At the revPBE+D3 level, NdB6 (Pm-3m) (remark: 4f levels left out) shows a computed band-gap energy of 0.00 eV. According to r²SCAN0, KZn4(BO3)3 (P2/c) has a computed band-gap energy of 5.84 eV. At the HSE06+D3 level, FePS3 (C2/m, No. 12) (remark: D3 may have made this false) shows a computed band-gap energy of 2.82 eV. At the r²SCAN0 level, In2Li2Se6Si (Cc, No. 9) (on the r2SCAN+rVV10 structure) shows a computed band-gap energy of 3.38 eV. When it is measured, the optical gap is 2.54 eV (at an unstated temperature). According to LAK, SrBi2Nb2O9 (Cmc21) has a computed band-gap energy of 3.31 eV. Experimentally, it has a band gap of 3.43 eV (powder, UV-visible absorption edge). According to rev-vdW-DF2, reedmergnerite (BNaO8Si3) has a computed band-gap energy of 5.17 eV. According to optB88-vdW, F5Nb (C2/m, No. 12) has a computed band-gap energy of 4.90 eV. According to G0W0@HSE06, O6Sb2Zn (P42/mnm, No. 136) (on the r2SCAN structure) has a computed band-gap energy of 3.71 eV. In experiments on O6Sb2Zn (P42/mnm), the band gap is 3.35 eV (powder, UV-vis diffuse reflectance). At the r²SCAN+rVV10 level, BiClCu3O8Se2 francisite shows a computed band-gap energy of 1.05 eV. According to revPBE+D3, rutile O2Pb has a computed band-gap energy of 0.00 eV. In experiments on O2Pb (P42/mnm), the optical gap is 1.7 eV (β). At the PBE0 level, InLiS2 (Pna21, No. 33) (on the r2SCAN structure) shows a computed band-gap energy of 4.00 eV. Measurements on it find a band gap of 3.6 eV. According to DD-RSH-CAM, rhombohedral B4C (R-3m, No. 166) (on the r2SCAN structure) has a computed band-gap energy of 2.67 eV. In experiments on it, the band gap is 2.09 eV (optical measurements). According to r²SCANh, As2Br3Cd4 (Pa-3, No. 205) has a computed band-gap energy of 1.97 eV. At the r²SCAN0 level, foordite (Nb2O6Sn) shows a computed band-gap energy of 3.43 eV. In experiments on it, the band gap is 2.4 eV. According to SCAN, perovskite BaZrS3 (Pnma) has a computed band-gap energy of 1.37 eV. Experimentally, it has a band gap of 1.83 eV (distorted perovskite, powder, diffuse reflectance and transmittance). According to G0W0@r²SCAN, plus r²SCAN's shift by spin-orbit coupling, FeSi-type OsSi (P213, No. 198) (on the r2SCAN structure) has a computed band-gap energy of 0.47 eV. As measured, it has a band gap of 0.34 eV (direct).